With GGA-PBE, we obtain for E-phase NiTiSi (P = 3 GPa) a lattice parameter along the a axis of 6.124 Å, a cell length b of 3.645 Å, a lattice parameter c of 6.995 Å, a calculated density of 5.728 g cm⁻³, an average nearest-neighbor distance ⟨dNN⟩ of 2.389 Å and a minimum first-shell coordination distance d_min of Ti of 2.572 Å. Experimentally, NiTiSi (Pnma) has a = 6.139 Å (powder, Guinier X-ray diffraction, on the paper's own axes). Calculations on HfZr5CN5 in P3m1, trigonal (+1.5% uniaxial strain parallel to [1-100]) with GGA-PBEsol yield a lattice parameter along the a axis of 3.265 Å, a lattice parameter c of 15.71 Å, a calculated density of 8.282 g cm⁻³, an average nearest-neighbor distance ⟨dNN⟩ of 2.276 Å, a minimum first-shell coordination distance d_min of Hf of 2.263 Å and a longest Hf bond length in the first coordination shell of 2.309 Å. With GGA-PBEsol, we obtain for Mg4CuAs3 in P-6m2, hexagonal (P = 2 GPa) a lattice parameter along the a axis of 4.363 Å, a lattice parameter c of 9.810 Å, a calculated density of 3.958 g cm⁻³, an average nearest-neighbor distance ⟨dNN⟩ of 2.621 Å, a minimum first-shell coordination distance d_min of As of 2.519 Å and a longest As bond length in the first coordination shell of 2.603 Å. With rev-vdW-DF2, we obtain for WMoSe4 in P-6m2 a lattice parameter along the a axis of 3.303 Å, a lattice parameter c of 13.06 Å, a calculated density of 8.014 g cm⁻³ and an average nearest-neighbor distance ⟨dNN⟩ of 2.543 Å. Calculations on AgW in Cmmm, orthorhombic with GGA-PBEsol yield a lattice parameter along the a axis of 3.027 Å, a cell length b of 4.384 Å, a lattice parameter c of 4.853 Å, a calculated density of 15.04 g cm⁻³ and an average nearest-neighbor distance ⟨dNN⟩ of 2.664 Å. With GGA-PBEsol, we obtain for L12 SnPt3 in Pm-3m, cubic a lattice parameter along the a axis of 4.006 Å, a calculated density of 18.18 g cm⁻³ and an average nearest-neighbor distance ⟨dNN⟩ of 2.833 Å. In the lab, it shows a = 4.01 Å (L1_2, 298 K). Calculations on MoW3Si8 in P2/m, monoclinic (+2.4% uniaxial strain parallel to [001]) with GGA-PBEsol yield a lattice parameter along the a axis of 4.500 Å, a cell length b of 4.515 Å, a lattice parameter c of 8.024 Å, a calculated density of 8.884 g cm⁻³, an average nearest-neighbor distance ⟨dNN⟩ of 2.592 Å and a minimum first-shell coordination distance d_min of W of 2.602 Å. With r²SCAN, we obtain for Pb7S6Se in C2/m, monoclinic a lattice parameter along the a axis of 18.51 Å, a cell length b of 4.245 Å, a lattice parameter c of 10.40 Å, a calculated density of 7.550 g cm⁻³, an average nearest-neighbor distance ⟨dNN⟩ of 2.986 Å and a cell angle beta (conventional cell) of 112.0 degrees. With PBE+U, we obtain for wolframite-type WNiO4 a lattice parameter along the a axis of 4.669 Å, a cell length b of 5.729 Å, a lattice parameter c of 5.032 Å and a cell angle beta (conventional cell) of 90.80 degrees. In experiments on WNiO4 (P2/c), a = 4.599, c = 4.907 Å (monoclinic wolframite, diffraction, on the paper's own axes). Calculations on Al2GaH9 in P-3m1, trigonal with GGA-PBE yield a lattice parameter along the a axis of 4.880 Å, a lattice parameter c of 5.978 Å, a calculated density of 1.788 g cm⁻³ and an average nearest-neighbor distance ⟨dNN⟩ of 1.724 Å. With GGA-PBEsol, we obtain for Nb4HfC2N3 in R3m, rhombohedral (P = 8 GPa) a lattice parameter along the a axis of 3.107 Å, a lattice parameter c of 38.19 Å, a calculated density of 9.611 g cm⁻³ and an average nearest-neighbor distance ⟨dNN⟩ of 2.184 Å. With GGA-PBEsol, we obtain for 4H-Ag in P63/mmc a lattice parameter along the a axis of 2.867 Å, a lattice parameter c of 9.354 Å, a calculated density of 10.76 g cm⁻³ and an average nearest-neighbor distance ⟨dNN⟩ of 2.865 Å. In experiments on it, a = 2.886, c = 10 Å (diffraction). In experiments on Ag (cubic close-packed, Fm-3m), the density is 10.5 g/cm³. With GGA-PBE, we obtain for FeScGe in P-62m, hexagonal a lattice parameter along the a axis of 6.483 Å, a lattice parameter c of 3.961 Å, a calculated density of 5.992 g cm⁻³ and an average nearest-neighbor distance ⟨dNN⟩ of 2.582 Å. Measurements on it find a = 6.547 Å. Calculations on ScAl3O6 in P-3m1 with GGA-PBE yield a lattice parameter along the a axis of 3.137 Å, a lattice parameter c of 11.71 Å, a calculated density of 3.694 g cm⁻³, an average nearest-neighbor distance ⟨dNN⟩ of 1.909 Å, a minimum first-shell coordination distance d_min of Al of 1.811 Å and a longest Al bond length in the first coordination shell of 2.032 Å. With GGA-PBE, we obtain for Ta2NbTi2C5 in R3m, rhombohedral (ε_biax = -0.5% in the (10-10) plane) a lattice parameter along the a axis of 3.136 Å, a lattice parameter c of 38.08 Å, a calculated density of 9.414 g cm⁻³, an average nearest-neighbor distance ⟨dNN⟩ of 2.199 Å, a minimum first-shell coordination distance d_min of Ti of 2.173 Å and a longest Ti bond length in the first coordination shell of 2.210 Å. With GGA-PBEsol, we obtain for CuMgP in Pnma, orthorhombic a lattice parameter along the a axis of 6.460 Å, a cell length b of 3.814 Å, a lattice parameter c of 7.044 Å, a calculated density of 4.547 g cm⁻³, an average nearest-neighbor distance ⟨dNN⟩ of 2.448 Å and a minimum first-shell coordination distance d_min of P of 2.381 Å. In experiments on it, a = 6.538, b = 3.839, c = 7.175 Å (powder XRD, on the paper's own axes).